DFT (r2SCAN) gives hexagonal Co3Sn2Si [#191] a formation energy of 0.1 eV per atom. RPBE against the same mixture relaxed again predicts that cubic Lu3In3SiF22 [#225] (compare: mixture) has an energy above the competing-phase mixture (RPBE) of 5 meV per atom. a learned potential, quasi-harmonic to first order, on a structure that the potential relaxed and DFT didn't predicts that hexagonal Zr5Ir3B [#193] has an axial thermal expansivity (1/c)(dc/dT) at 300 K from an ML potential of 16.1 ppm/°C. hybrid DFT (HSE06) predicts that monoclinic KBiP2Se6 [#4] has a calculated smallest valence-to-conduction band separation at the same k-point of 2.63 eV. DFT (r2SCAN) predicts that orthorhombic TaH [#66] has a crystal density of 14.81 g/cm3, a cohesive energy of 5.36 eV per atom and a total DOS at the Fermi energy of 0.21 per eV per atom. As measured, TaH (phase not stated) has a density of 15.1 g/cm³ (298 K). DFT (r2SCAN) gives Li2NH [Pnma] a pure quadrupole resonance frequency of ⁷Li of 0.197 MHz and a ⁷Li quadrupolar coupling constant of 0.394 MHz. hybrid DFT (HSE06) predicts that trigonal KSn2F5 [#143] has a calculated energy band gap of 3.9 eV. DFT (PBEsol) gives PdAuCd2 [Fm-3m] an atomic volume of 17 A^3/atom. DFT (PBEsol) gives tetragonal Li2Pt2B [#127] a net magnetic moment μ of 0.0 μB/atom. DFT (r2SCAN) predicts that tetragonal Na5CuO2Te [#123] has a static dielectric constant of 7. DFT (r2SCAN) predicts that Th2Se5 [Pbcn] has an atomic volume of 25 A^3/atom. In the lab, Th2Se5 (Pbcn) shows a volume of 24.07 Å³/atom (diffraction). r2SCAN+rVV10 predicts that tetragonal Ba2AsCl [#141] has a formation energy of -2.0 eV per atom.